Computed values

Calculations on NbS2 (#187) (at 3 gigapascals) with LDA yield a density of states within about 0.2 eV of the Fermi level of 0.905 states/eV per atom and a mean Fermi velocity of 2.603 10⁵ m/s. With optB86b-vdW, we obtain for SnFe3 (#223) a density of states within about 0.2 eV of the Fermi level of 0.749 states/eV per atom, a spin polarisation near the Fermi level of -32.83 % and a largest spin moment on one atom of 2.484 μB. Experiment gives SnFe3 (P63/mmc) an ordered moment of 2.2 μB (for Fe, saturation magnetisation). With PBEsol, we obtain for AlTi4 (#139) a density of states within about 0.2 eV of the Fermi level of 1.296 states/eV per atom. Calculations on RuB (#187) (at 4.5 gigapascals) with r²SCAN yield a density of states within about 0.2 eV of the Fermi level of 0.254 states/eV per atom and a mean Fermi velocity of 7.129 10⁵ m/s. With r²SCAN, we obtain for GaSc5Te4 (#87) (at 1 gigapascals) a density of states within about 0.2 eV of the Fermi level of 0.479 states/eV per atom. With MS2, we obtain for beta-Nb2C (applied [11-20]–[1-100] shear of +2.25%) a density of states within about 0.2 eV of the Fermi level of 0.421 states/eV per atom. With PBEsol, we obtain for Rh3TiZr2 (#71) (+4.5% axial strain in the [001] direction) a density of states within about 0.2 eV of the Fermi level of 0.425 states/eV per atom, an energy relative to the unstrained cell of 17.17 meV/atom and a uniaxial stress, positive in tension of 7.533 GPa. With r2SCAN+rVV10, we obtain for Cu2Ni5Ti (#139) ((001) in-plane biaxial strain of -0.8%) (remark: doubtful: the average over energy may be far from the value at the Fermi level itself, and can even change the other way) a density of states within about 0.2 eV of the Fermi level of 0.701 states/eV per atom. Calculations on Al4PtCoRh2 (#166) with PBEsol yield a density of states within about 0.2 eV of the Fermi level of 0.502 states/eV per atom, a spin polarisation near the Fermi level of 19.85 % and a largest spin moment on one atom of 0.613 μB. Calculations on HfCo2Ge2 (#139) with rVV10 yield a density of states within about 0.2 eV of the Fermi level of 0.680 states/eV per atom. With LDA, we obtain for In4P (#164) a density of states within about 0.2 eV of the Fermi level of 0.288 states/eV per atom. With r²SCAN, we obtain for Mo5Ni4 (I4/mmm) (-1% uniaxial strain along [110]) a density of states within about 0.2 eV of the Fermi level of 0.850 states/eV per atom, an energy relative to the unstrained cell of 0.576 meV/atom and a uniaxial stress, positive in tension of -1.469 GPa. With PBEsol, we obtain for MnLiCs2Cl6 (#225) a density of states within about 0.2 eV of the Fermi level of 0.327 states/eV per atom, a spin polarisation near the Fermi level of 100 % and a largest spin moment on one atom of 3.664 μB. With PBEsol, we obtain for CoLaH5 (#71) (at 4 gigapascals) a density of states within about 0.2 eV of the Fermi level of 0.110 states/eV per atom. Calculations on B20-type MnGe with LDA yield a density of states within about 0.2 eV of the Fermi level of 0.473 states/eV per atom, a spin polarisation near the Fermi level of -15.44 % and a largest spin moment on one atom of 2.239 μB. When it is measured, the ordered moment is 1.81 μB (B20, for Mn, neutron powder diffraction). With PBEsol, we obtain for Mo4WNb2 (#42) (+3.6% axial strain in the [010] direction) a density of states within about 0.2 eV of the Fermi level of 0.556 states/eV per atom, an energy relative to the unstrained cell of 15.11 meV/atom and a uniaxial stress, positive in tension of 8.424 GPa.